Computed values

ordered MgAs0.5P3.5 (P1, No. 1) / DFT (PBEsol) (remark: without LO-TO splitting) / top optical phonon: 471 cm-1
ordered Ga0.75Al0.25As0.25Sb0.75 (Cm, No. 8), in the Ga3AlPSb3 lattice / DFT (PBEsol) (remark: without LO-TO splitting) / top optical phonon: 341 cm-1
MgYNO (Pmc21, No. 26) / r²SCAN+D3(BJ)-ATM (remark: without LO-TO splitting) / top optical phonon: 543 cm-1
MgNb2Ni3 (P4/mmm), +1.6% biaxial strain in the (001) plane / PET-OMAD-S (machine-learned potential) (remark: without LO-TO splitting) / top optical phonon: 283 cm-1
ordered Cs0.5Na0.5MgSb (P-3m1, No. 164) / DFT (PBEsol) (remark: without LO-TO splitting) / top optical phonon: 253 cm-1
HfZrMoIr (P4mm, No. 99) / DFT (PBEsol) (remark: without LO-TO splitting) / top optical phonon: 218 cm-1
Cu2CdHfS2Se2 (Fmm2, No. 42) / SevenNet-0 (machine-learned potential) (remark: without LO-TO splitting) / top optical phonon: 332 cm-1
Y2LaCu (P4mm, No. 99) / hybrid DFT (HSE06) (remark: without LO-TO splitting) / top optical phonon: 132 cm-1
cuprite (Cu2O), (110)-plane biaxial strain: +1% / DFT (PBEsol) (remark: without LO-TO splitting) / top optical phonon: 653 cm-1; vs experimental value: unstrained Cu2O (cuprite, Pn-3m): highest zone-centre phonon 605 cm⁻¹ (single crystal, infrared reflectance with Kramers-Kronig transformation)
SnTaAsO6 (P312, No. 149) / DFT (PBEsol) (remark: without LO-TO splitting) / top optical phonon: 758 cm-1
MoS3 (Imma, No. 74) / hybrid DFT (HSE06) (remark: without LO-TO splitting) / top optical phonon: 473 cm-1
NbAs2 (C2/m), +1.5% biaxial strain in the (001) plane, other dimensions held / PET-OMat-S+D3(BJ) (machine-learned potential) (remark: without LO-TO splitting) / top optical phonon: 265 cm-1; vs experimental value: unstrained NbAs2 (monoclinic, C2/m): highest zone-centre phonon 300 cm⁻¹ (single crystal, 10 K, polarized Raman scattering)
PdPtAuCu2 (Cm, No. 8), at a pressure of 2.5 GPa / PET-OMat-S (machine-learned potential) (remark: without LO-TO splitting) / top optical phonon: 203 cm-1
BaNi2Ti2O7 (I4/mmm) / DFT (PBEsol) (remark: not the ground state; without LO-TO splitting) / top optical phonon: 619 cm-1
Cu2CdGeSSe3 (Cm, No. 8), at a pressure of 4 GPa / PET-MAD-S 1.6 (machine-learned potential) (remark: without LO-TO splitting) / top optical phonon: 357 cm-1
Mg2ZnSe2Te (I-4m2, No. 119), in the Cd2ZnSe2Te lattice / DFT (PBEsol) (remark: without LO-TO splitting) / top optical phonon: 305 cm-1
Mg2CuN2 (C2/m, No. 12) / DFT (r2SCAN) (remark: without LO-TO splitting) / top optical phonon: 702 cm-1
ordered Mg0.4Zn0.6S0.4Te0.6 (R3m, No. 160) / DFT (PBEsol) (remark: without LO-TO splitting) / top optical phonon: 327 cm-1
Al2Ru (P4/mmm, No. 123) / DFT (PBEsol) (remark: without LO-TO splitting) / top optical phonon: 438 cm-1
ZnIn3PTe4 (P1) / hybrid DFT (HSE06) (remark: without LO-TO splitting) / top optical phonon: 319 cm-1
ordered NaIn0.5Ga0.5Se2 (I-4, No. 82), at a pressure of 1 GPa / DFT (PBEsol) (remark: doubtful: it relaxed to a cell whose proportions differ from the given one's by over 8%; without LO-TO splitting) / top optical phonon: 258 cm-1
NaGaS2 (I-42d, No. 122), in the AgGaS2 lattice / DFT (r2SCAN) (remark: without LO-TO splitting) / top optical phonon: 390 cm-1
CrIn2SbO8 (Cmmm, No. 65), in the MoIn2SbO8 lattice / SevenNet-0 (machine-learned potential) (remark: without LO-TO splitting) / top optical phonon: 648 cm-1
CaLaPd2Sb2 (P-3m1, No. 164) / PET-OMat-S (machine-learned potential) (remark: without LO-TO splitting) / top optical phonon: 186 cm-1
Nb2V3Al (R-3m, No. 166) / hybrid DFT (HSE06) (remark: without LO-TO splitting) / top optical phonon: 452 cm-1
rhombohedral Sb (R-3m, No. 166), (11-20)-plane biaxial strain: +0.5% / DFT (PBEsol) (remark: without LO-TO splitting) / top optical phonon: 141 cm-1; vs experimental value: unstrained Sb (A7 (Sb-I), R-3m): highest zone-centre phonon 149.8 cm⁻¹ (300 K, Raman spectroscopy)
TiNi2 (Fd-3m, No. 227) / DFT (PBEsol) (remark: without LO-TO splitting) / top optical phonon: 420 cm-1
SrPbSO6 (P312, No. 149) / BEEF-vdW (remark: without LO-TO splitting) / top optical phonon: 661 cm-1
MgSe (R3m) / DFT (r2SCAN) (remark: without LO-TO splitting) / top optical phonon: 318 cm-1
ordered Zn0.5Cd0.5O (P4/mmm, No. 123), +1.2% axial strain in the [001] direction / hybrid DFT (HSE06) (remark: without LO-TO splitting) / top optical phonon: 464 cm-1
Y2ScPt6Pd3 (C2/m) / PET-MAD-S 1.6 (machine-learned potential) (remark: without LO-TO splitting) / top optical phonon: 216 cm-1
ZrCoZn (Cmcm, No. 63), +0.8% axial strain in the [001] direction / DFT (PBEsol) (remark: without LO-TO splitting) / top optical phonon: 260 cm-1